Calculated properties

## CePt (Cmcm)
PBE0 results
average volume per atom: 24.6 Å^3/atom
experiment: volume = 23.78 Å³/atom (diffraction)

## AgTe (Pnma, orthorhombic)
HSE06 results
unit cell dimension a: 20.317 Å
unit cell dimension b: 8.916 Å
cell parameter along the c axis: 4.749 Å
experiment: a = 20.1, b = 8.882, c = 4.614 Å (diffraction, on the paper's own axes)

## Sr2SnSe5 (P21212, orthorhombic)
HSE06 results
calculated energy gap: 1.87 eV

## Ni3B (Pnma, orthorhombic)
r2SCAN+rVV10 results
enthalpy of formation: -0.25 eV atom⁻¹
experiment: formation enthalpy = -88.9 kJ/mol (orthorhombic, 298 K)

## H-phase Ti2AlC
optB88-vdW results
unit cell dimension a: 3.068 Å
cell parameter along the c axis: 13.678 Å
experiment: a = 3.063, c = 13.645 Å (powder, X-ray diffraction)

## Ba3Er2P4S16 (Pbcn, orthorhombic), geometry optimized with r2SCAN
r2SCANh results
remark: 4f levels left out
calculated energy gap: 3.38 eV

## orthorhombic perovskite SrZrO3 (Pnma, orthorhombic)
HSE06 results
calculated direct gap Eg^dir: 5.36 eV

## half-Heusler ZrNiSn (F-43m, cubic)
r2SCAN0 results
calculated direct gap Eg^dir: 2.05 eV
experiment: smallest direct gap = 1.0 eV (half-Heusler, single crystal, optical reflectivity with Kramers-Kronig analysis)

## Tl-2212 (Tl2Ba2CaCu2O8)
HSE06+D3 results
average volume per atom: 14.4 Å^3/atom
experiment: volume = 14.52 Å³/atom (diffraction)

## perovskite LaInO3, geometry optimized with r2SCAN
QSGW results
calculated direct gap Eg^dir: 5.85 eV

## η-TiNi3 (P63/mmc)
PET-OMATPES (a learned potential that was trained on r2SCAN), at its own relaxed structure and not DFT's results
average volume per atom: 11.4 Å^3/atom
experiment: volume = 11.67 Å³/atom (diffraction)

## orpiment (As2S3), r2SCAN+rVV10 optimized structure
CAM-B3LYP results
calculated energy gap: 5.51 eV
experiment: band gap = 2.7 eV (monoclinic alpha (orpiment), optical absorption)